Volume: calculated and measured

Na3GaS3 (P21/c): experiment: 22.40 Å³/atom (diffraction) | calculated: DFT-r2SCAN 22.24 Å³/atom
LiNO3·3H2O (Cmcm): experiment: 9.26 Å³/atom (diffraction) | calculated: r2SCAN+rVV10 8.64 Å³/atom; r2SCAN+D4 8.77 Å³/atom
CuC5NH3I4 (P-1): experiment: 20.22 Å³/atom (223 K, diffraction) | calculated: r2SCAN+rVV10 19.51 Å³/atom
LiCdPO4 (Pna21): experiment: 11.54 Å³/atom (diffraction) | calculated: DFT-r2SCAN 11.58 Å³/atom
C2H2Cs2N10 (P212121): experiment: 14.47 Å³/atom (200 K, diffraction) | calculated: r2SCAN+rVV10 14.16 Å³/atom
C6H7ClN2O3 (P21/c): experiment: 10.57 Å³/atom (150 K, diffraction) | calculated: r2SCAN+rVV10 9.87 Å³/atom
C6H16CaN14O10 (P-1): experiment: 10.54 Å³/atom (116 K, diffraction) | calculated: r2SCAN+rVV10 10.09 Å³/atom
C9H10BrIO (P-1): experiment: 12.00 Å³/atom (203 K, diffraction) | calculated: r2SCAN+rVV10 11.49 Å³/atom
C5H6O2N2 (Ibam): experiment: 9.03 Å³/atom (100 K, diffraction) | calculated: r2SCAN+rVV10 8.56 Å³/atom
Ba2CoO4 (Pnma): experiment: 16.52 Å³/atom (diffraction) | calculated: DFT-HSE06 16.9 Å³/atom; DFT-r2SCAN 16.79 Å³/atom; r2SCAN+U 16.81 Å³/atom
LiVO(AsO4) (Pnma): experiment: 11.39 Å³/atom (diffraction) | calculated: r2SCAN+U 11.35 Å³/atom; DFT-PBE 11.86 Å³/atom; SevenNet-0 (machine-learned potential) 11.92 Å³/atom
Zn2(HPO3)2·5H2O (P-1): experiment: 10.13 Å³/atom (diffraction) | calculated: DFT-r2SCAN 9.86 Å³/atom
GdPt2Sn (P63/mmc): experiment: 20.15 Å³/atom (diffraction) | calculated: DFT-r2SCAN 20.48 Å³/atom; DFT-PBE 20.91 Å³/atom; r2SCAN+rVV10 20.21 Å³/atom
C12N2Br2F8 (P21/c): experiment: 13.56 Å³/atom (100 K, diffraction) | calculated: r2SCAN+rVV10 12.99 Å³/atom; r2SCAN+D4 13.38 Å³/atom
C5H12Cl2N2Pd (P212121): experiment: 10.13 Å³/atom (150 K, diffraction) | calculated: r2SCAN+rVV10 9.623 Å³/atom
Ag(S8)2(AsF6) (C2/c): experiment: 21.79 Å³/atom (diffraction) | calculated: r2SCAN+rVV10 20.8 Å³/atom